Task: estimate the SevenNet-0 (machine-learned potential) result for ZrAuLi [I4mm] (remark: doubtful: it relaxed to a cell whose proportions differ from the given one's by over 8%).
Answer: lowest zone-center optical phonon frequency (negative if imaginary) 104.8 1/cm

Q: What does DFT (PBEsol) give for SrAgPtSi₂ [I4̄m2]?
A: The cell volume per atom is 18.7 Å^3/atom.

Q: What does r2SCAN meta-GGA give for GaAlInB₂N₅ [Cm] (-2.4% (001) biaxial strain)?
A: The elastic strain energy is 15.15 meV atom⁻¹ and the average of the two in-plane principal stresses (tension taken as positive) is -11.09 GPa.

Task: estimate the DFT (PBEsol) result for MgV₂O₆ [C2/m] (-1.6% (010) biaxial strain).
Answer: lowest zone-center optical phonon frequency (negative if imaginary) 103.2 1/cm

Task: estimate the vdW-DF2 result for AgSnSb [F-43m] (remark: without LO-TO splitting).
Answer: top zone-centre optical mode 83 1/cm

Task: estimate the DFT (PBEsol) result for LiAuMoO4 [I-4].
Answer: ΔEf -1.45 eV atom⁻¹

Task: estimate the r2SCAN meta-GGA result for Ag₃TiRh₄ [P4/mmm].
Answer: near-Fermi-level density of states (DOS, window half-width ≈ 0.2 eV) 1.226 states/eV per atom

Task: estimate the PBEsol+SOC result for CoAu₅ [Cmmm] (remark: not the ground state).
Answer: magnetic moment 0.30 Bohr magnetons per atom

Task: estimate the HSE06+D3(BJ) result for 3R-NbSe₂.
Answer: cell volume per atom 20.2 Å^3/atom
Measurements on it find a volume of 21.62 Å³/atom (diffraction).

Task: estimate the HSE06 hybrid DFT result for LuAlCO [P6₃mc] (using the ScAlCO cell parameters).
Answer: calculated Eg 2.18 eV

Q: What does DFT (PBEsol) give for Ta₅MoN₆ [Imm2]?
A: The lowest zone-center optical phonon frequency (negative if imaginary) is 110.0 1/cm, the EPC constant λ is 0.294 and the electron MFP at 300 K is 11.18 nm.

Task: estimate the DFT (PBEsol) result for HfIn₂Ga [I4̄m2].
Answer: elastic constant C13 54.99 GPa, elastic constant C33 158.9 GPa, elastic constant C44 49.99 GPa, Poisson's ratio from the Hill-averaged bulk and shear moduli 0.276, longitudinal sound velocity vl (polycrystalline) 4.002 km/s and shear sound speed (polycrystalline) 2.225 km/s